Simulation summary

With PBE, we obtain for a (110)-oriented surface of NiCuAl2 (No. 123) (4.1 Å thin film) a DOS within ~0.2 eV of E_F of 0.360 states/eV per atom.
With PBEsol, we obtain for GeSi3C3Sn (P3m1) a unit-cell parameter a of 3.349 Å and a cell parameter along the c axis of 11.43 Å.
Calculations on the point defect In_{Zn} in Zn2Al5 (No. 12) (+1.5% biaxial strain in the (001) plane (cubic {311}), 1 in 10 substituted) with r2SCAN (remark: doubtful: it includes the strain energy of another functional's geometry) yield a ΔE_sub of 0.31 eV.
With AM05, we obtain for CoPt2Ni (No. 47) a calculated band gap of 0.00 eV.
Calculations on a (110)-oriented surface of zinc-blende CdO (7.2 Å thin film) with PBEsol yield an average nearest-neighbor distance ⟨d_NN⟩ of 2.131 Å, a slab thickness d between the centres of the outermost atoms of 5.464 Å and a minimum distance between any two atoms of 2.085 Å.
With PBE+D3(BJ), we obtain for a 2D slab of WSSe (No. 8) (1-layer) a calculated band gap of 1.68 eV. In the lab, WSSe (P3m1) shows an optical gap of 1.84 eV (film, 1 layer, photoluminescence band centre).
With PBEsol, we obtain for the point defect Zr_{La} in LaAlO3 (No. 74) (substitution level 1/8) a total magnetic moment per cell of 0.999 μ_B.
With PBE+D3, we obtain for a 2D slab of Bi3SbTe6 (No. 6) (1-layer) a cleaving energy of 0.34 J m-2.